Calculated properties

formula  space group  system  measured  theory  calculated lowest direct band-gap energy E$_{dir}$ [eV]
ordered Hf$_{0.5}$Zr$_{0.5}$O$_{2}$  No. 88  -  -  PBE  4.358
O5 Sn1 W1  No. 6  -  -  HSE06  2.368
ordered Hf$_{0.5}$Ti$_{0.5}$O$_{2}$  No. 14  -  -  revPBE  2.305
ordered Mg$_{0.25}$Zn$_{0.75}$O  No. 25  -1% biaxial strain in the (001) plane  Mg0.25Zn0.75O (alloy, P63mc): band gap 3.83 eV (film, optical absorption)  PBEsol  1.121
GaAlN2  P3m1  +1% uniaxial strain along [1-100]  -  HSE06@PBE  4.150
zinc-blende InN  -  -  band gap 0.61 eV (zincblende, direct)  HSEsol  0.342
Mg1 Pb1 S2  No. 156  -  -  PBE  1.779
Ge2 Sc2 Te5  No. 164  +1.2% biaxial strain in the (0001) plane  -  HSEsol  1.116